{"formula": "SnGeRhVTe6", "case": "2D sheet, strained +4.8% along both in-plane axes", "xc": "GGA-PBE", "maximum atom-resolved spin moment [μ_B]": 1.840, "elastic strain energy [meV/atom]": 37.44, "average in-plane stress σ2D (+ tensile, − compressive) [N/m]": 2.765}
{"formula": "epsilon-indium monoselenide", "xc": "LDA", "remark": "without LO-TO splitting", "top zone-centre optical mode [cm⁻¹]": 231, "observed": "highest zone-centre phonon 226 cm⁻¹ (Raman scattering)"}
{"formula": "Hf2VTiN4", "sg": "Cmmm", "xc": "GGA-PBE", "V/N [Å³/atom]": 10.7}
{"formula": "TaVO5", "sg": "I4mm, tetragonal", "case": "lattice fixed to that of TaNbO5", "xc": "GGA-PBEsol", "remark": "without LO-TO splitting", "top zone-centre optical mode [cm⁻¹]": 852}
{"formula": "MnFeNiO4", "sg": "Imma, orthorhombic", "xc": "CHGNet 0.3.0 (machine-learned potential)", "V/N [Å³/atom]": 10.9}
{"formula": "HfZrTi2O8", "sg": "P422, tetragonal", "case": "-3% uniaxial strain parallel to [110]", "xc": "r²SCAN", "unit-cell edge length a [Å]": 5.041, "unit cell dimension c [Å]": 4.894, "theoretical density [g/cc]": 6.596, "mean nearest-neighbour distance [Å]": 1.916, "shortest center-to-vertex distance in the O coordination polyhedron [Å]": 1.867, "longest O–neighbour distance in the first coordination sphere [Å]": 1.871}
{"formula": "MnS2", "sg": "Pnnm", "xc": "GGA-PBEsol", "unit-cell edge length a [Å]": 4.627, "b-axis length [Å]": 5.481, "unit cell dimension c [Å]": 3.187, "theoretical density [g/cc]": 4.893, "mean nearest-neighbour distance [Å]": 2.207, "shortest center-to-vertex distance in the S coordination polyhedron [Å]": 2.207, "observed": "MnS2 (cubic, Pa-3): density 3.463 g/cm³"}
{"formula": "Hf3Zr3AlGe", "sg": "R-3, rhombohedral", "xc": "GGA-PBEsol", "V/N [Å³/atom]": 19.9}
{"formula": "Hg2AsCl", "sg": "R3m, rhombohedral", "xc": "SevenNet-0 (machine-learned potential)", "elastic modulus C44 [GPa]": 3.31}
{"formula": "CdI2-type hafnium disulfide", "case": "(0001) biaxial strain, ε = +3%", "xc": "r²SCAN", "calculated band gap Eg [eV]": 1.31, "observed": "HfS2 (P-3m1): band gap 1.96 eV (n-type)"}
{"formula": "Ga4AlP5", "sg": "I-4", "xc": "GGA-PBE", "hole conductivity effective mass (directional harmonic mean) [m0]": 0.239}
{"formula": "BaZrO2I2", "sg": "P4mm, tetragonal", "xc": "r²SCAN", "remark": "doubtful", "hole conductivity effective mass (directional harmonic mean) [m0]": 0.788}
{"formula": "epsilon-bismuth oxide", "sg": "Pccn, orthorhombic", "case": "(100) biaxial strain, ε = -0.5%", "xc": "GGA-PBEsol", "elastic strain energy [meV/atom]": 0.353, "mean in-plane stress (negative in compression) [GPa]": -0.484}
{"formula": "MoTa2VO8", "sg": "Cm, monoclinic", "xc": "PET-OMat-S (machine-learned potential)", "V/N [Å³/atom]": 13.9}
{"formula": "HfZrSe4", "case": "2D sheet, uniaxial ΔL/L0 = +1.2% along the in-plane direction orthogonal to a shortest lattice vector", "xc": "GGA-PBEsol", "unit-cell edge length a [Å]": 3.721, "b-axis length [Å]": 6.520, "mean nearest-neighbour distance [Å]": 2.664, "z_max − z_min of the atomic positions [Å]": 3.138, "shortest center-to-vertex distance in the Hf coordination polyhedron [Å]": 2.661, "longest Hf–neighbour distance in the first coordination sphere [Å]": 2.665}
{"formula": "CdZn3Se3Te", "sg": "Cm, monoclinic", "case": "-2.4% uniaxial strain parallel to [010]", "xc": "Stillinger-Weber (force field)", "V/N [Å³/atom]": 25.1}
{"formula": "CrTi2N3", "sg": "P-3m1, trigonal", "xc": "MACE-MPA-0 (machine-learned potential)", "E_form [eV atom⁻¹]": -1.34}
{"formula": "TiWCr2C2", "sg": "P4mm, tetragonal", "case": "+1.5% uniaxial strain parallel to [110]", "xc": "PET-MAD-S 1.6 (machine-learned potential)", "elastic strain energy [meV/atom]": 3.483, "applied uniaxial stress (σ > 0 for tension) [GPa]": 6.887}
{"formula": "ZrW2TaSi8", "sg": "C222", "xc": "GGA-PBE", "E_form [eV atom⁻¹]": -0.34}
{"formula": "rock-salt InN", "sg": "Fm-3m", "case": "at 12 GPa", "xc": "PBE+rVV10L", "remark": "without LO-TO splitting", "top zone-centre optical mode [cm⁻¹]": 327, "observed": "InN (F-43m): highest zone-centre phonon 457 cm⁻¹ (film, Raman scattering)"}
{"formula": "WMoSe4", "sg": "P-3m1, trigonal", "xc": "rev-vdW-DF2", "unit-cell edge length a [Å]": 3.303, "unit cell dimension c [Å]": 26.11, "theoretical density [g/cc]": 8.020, "mean nearest-neighbour distance [Å]": 2.543, "shortest center-to-vertex distance in the Mo coordination polyhedron [Å]": 2.539, "longest Mo–neighbour distance in the first coordination sphere [Å]": 2.540}
{"formula": "W2Mo2S7Se", "sg": "Cm, monoclinic", "case": "(100) biaxial strain, ε = +1.2%", "xc": "PBE+D3(BJ)", "V/N [Å³/atom]": 18.0}
{"formula": "BaSb2", "sg": "P21/m, monoclinic", "xc": "r²SCAN", "shortest center-to-vertex distance in the Sb coordination polyhedron [Å]": 2.903, "longest Sb–neighbour distance in the first coordination sphere [Å]": 2.921}
{"formula": "Ga4As3Sb", "sg": "Amm2, orthorhombic", "case": "lattice fixed to that of Ga4P3Sb", "xc": "GGA-PBEsol", "mean nearest-neighbour distance [Å]": 2.405, "average As-site bond length (4 nearest neighbors) [Å]": 2.404}